DFT results

Compound; Space group; Case; expt.; Method; Remark; Ionization potential (IP) [eV]
vacancy-ordered double perovskite Cs2PtBr6; Fm-3m; (110) surface, 3.8 Å film; -; r²SCAN+D3(BJ)-ATM; -; 6.51
ordered HgS0.2Te0.8; Imm2; (1 0 0) surface plane, 6.8 Å thick; -; DFT-PBEsol; -; 5.01
gamma-AlH3; -; (0 1 0) surface plane, 7.3 Å thick; -; DFT (r2SCAN); doubtful: the cells may differ in a second way, such as a distortion that only some of them made, so their differences needn't come from the stated change; 7.44
sphalerite ZnSe; -; (1 1 0) surface plane, 6.0 Å thick; ionisation energy 6.82 eV ((110) face); HSE06@PBE; -; 6.36
ilmenite-type TiCdO3; -; (10-11) surface plane, 8.7 Å thick; -; DFT (r2SCAN); -; 6.38
Ca2PbO4 (calcium lead oxide); Pbam; (0 1 0) surface plane, 4.9 Å thick; -; DFT-PBE; -; 4.62
wurtzite GaN; P63mc; (10-10) surface plane, 8.3 Å thick; "GaN (P63mc): ionisation energy 7.5 eV (p-type; sum of electron affinity and band gap)"; DFT-PBE; -; 5.68
CaFI; P63/mmc; (11-20) surface plane, 5.5 Å thick; -; DFT (LDA); -; 5.76